In experiments on bulk TaSe2 (P63/mmc), the band gap is 0 eV (a metal, no gap). DFT (r2SCAN) predicts that a 2D form of 4Hc-TaSe2 (thickness 1 layer) has a computed band gap of 0.00 eV.
DFT (r2SCAN) predicts that a (110) film of Hf2PtCu (about 9 Å thick) has a computed band gap of 0.00 eV.
hybrid DFT (HSE06) predicts that a 2D form of MoW2TeS2Se3 has a computed band gap of 1.99 eV.
hybrid DFT (HSE06) predicts that a 2D form of ordered SnS0.5Se1.5 has a computed band gap of 1.49 eV.
DFT (r2SCAN) gives the (110) surface of FeNiP4 in P2/m (7.5 Å film) (remark: doubtful) a computed band gap of 0.00 eV.
In experiments on Re3Se4Cl (P-1), the band gap is 1.58 eV (electronic gap, exfoliated multilayer flakes). DFT-LDA gives triclinic Re3Se4Cl in P-1, no. 2 a computed band gap of 0.89 eV.
HSEsol predicts that the (010) surface of Pb3Cd2Se5 in C2/m (9.0 Å film) has a computed band gap of 1.64 eV.
PBE+D3(BJ) gives monoclinic ordered Si0.5Ge2.5N4 in Pm, no. 6 a computed band gap of 2.53 eV.
WC predicts that orthorhombic CaZn3O4 (calcium zinc oxide) in Amm2, no. 38 has a computed band gap of 1.34 eV.
DFT-LDA gives monoclinic ordered Hf0.5Zr0.5O2 in P2_1/c, no. 14 a computed band gap of 3.51 eV.
r2SCAN+D3(BJ)-ATM+SOC gives a (1 1 0)-oriented orthorhombic Pt-Ag-Cu-Zn compound PtAgCuZn surface in Pmm2, no. 25 (film 11.2 angstroms in thickness) a computed band gap of 0.00 eV.
DFT (PBE) gives a (10-10)-oriented rhombohedral ordered Sc0.5In0.5N surface in R-3m, no. 166 (film 3.8 angstroms in thickness) a computed band gap of 0.55 eV.
DFT-LDA gives Mg3Cd5S8 in Pm a computed band gap of 1.64 eV.
HSE06@PBE predicts that Ge2N2O in Cmc21 has a computed band gap of 3.84 eV.
DFT (r2SCAN) gives the (100) surface of TaNbO5 in Pmn21 (9.6 Å film) a computed band gap of 2.48 eV.
RPBE predicts that monoclinic TaAs2 (tantalum arsenide) in C2/m, no. 12 has a computed band gap of 0.00 eV.